Calculated properties

monoclinic SnCu2Ag [Pm], +3.6% uniaxial strain along [001], other dimensions held
functional: PET-OMAD-S (machine-learned potential)
energy difference ΔE with respect to the unstrained lattice: 7.020 meV/atom
applied uniaxial stress (σ > 0 for tension): 3.860 GPa

Zr3HfO8 [P-4m2], +2% biaxial strain in the (001) plane
functional: PET-OMat-S (machine-learned potential)
energy difference ΔE with respect to the unstrained lattice: 14.88 meV/atom
mean in-plane stress σ∥ (positive = tensile): 10.01 GPa

orthorhombic Sn2GeSiO8 [Cmm2], -1.5% biaxial strain in the (010) plane
functional: rigid-ion Morse (force field)
energy difference ΔE with respect to the unstrained lattice: 8.393 meV/atom
mean in-plane stress σ∥ (positive = tensile): -8.920 GPa

orthorhombic Co4Nb2TaTi [Amm2], -1.6% uniaxial strain along [001]
functional: PBEsol
DOS near EF (about ±0.2 eV): 0.907 states/eV per atom
energy difference ΔE with respect to the unstrained lattice: 1.849 meV/atom
applied uniaxial stress (σ > 0 for tension): -2.785 GPa

tetragonal TiZrN2 [P4/mmm], -0.5% uniaxial strain along [001]
functional: PBE
remark: without LO-TO splitting
highest phonon wavenumber at q = 0 (without LO–TO splitting): 563 1/cm

MoCu [P4/nmm], on the lattice of TiCu
functional: PBEsol
DOS near EF (about ±0.2 eV): 0.663 states/eV per atom
⟨vF⟩: 3.559 10⁵ m/s
free-carrier plasma energy averaged over all directions: 5.070 eV
unscreened plasma energy in the basal plane: 5.334 eV
Drude plasma energy ħω_p along the c axis: 4.494 eV
orientation-averaged ρλ product: 9.774 10⁻¹⁶ Ω m²

Mg2CdZn2O5 [Cm], R3m order with 40% unlike pairs
functional: PBE
mean atomic volume: 13.2 A^3/atom

cubic PdFe7 [Im-3m]
functional: LDA
highest spin magnetic moment among all atomic sites: 2.305 μ_B

orthorhombic MgKHBr2 [Pmmm], on the lattice of RbMgHBr2
functional: GW (G₀W₀@PBE)
calculated Eg: 6.22 eV

beta-cristobalite SiO2 [I-42d], +0.5% biaxial strain in the (001) plane
functional: PBE
calculated Eg: 5.69 eV
experiment: unstrained SiO2 (phase not stated): band gap = 9.0 eV (indirect)

hexagonal Co6TaGe6 [P6/mmm]
functional: PBE
ρ: 9.497 g/cm³
mean NN distance: 2.453 Å
lattice constant a: 5.025 Å
lattice parameter c: 7.757 Å
average nearest-neighbor distance at the 20-coordinate Ta site: 3.031 Å

trigonal Mg2YbSb2 [P-3m1], +1.5% biaxial strain in the (0001) plane
functional: PBEsol
mean atomic volume: 28.0 A^3/atom
experiment: unstrained Mg2YbSb2 (P-3m1): volume = 28.24 Å³/atom (diffraction)

orthorhombic SnSiO4 [Imm2], at 7.5 GPa
functional: LDA
remark: doubtful
mh* (harmonic average over directions): 3.274 m_e

trigonal Al2O3 [P3121]
functional: HSE06@PBE
calculated lowest direct bandgap: 5.394 eV
experiment: Al2O3 (α, R-3c): band gap = 8.7 eV (single crystal)

CoAsP [P21], -1.2% biaxial strain in the (001) plane
functional: PBE
lattice constant a: 5.682 Å
lattice constant b: 5.667 Å
lattice parameter c: 5.825 Å
ρ: 6.418 g/cm³
mean NN distance: 2.258 Å
distance from phosphorus to the closest atom in its first coordination shell: 2.229 Å

monoclinic PtCrS4 [P2/m]
functional: rVV10
distance from chromium to the closest atom in its first coordination shell: 2.391 Å
longest Cr bond length in the first coordination shell: 2.403 Å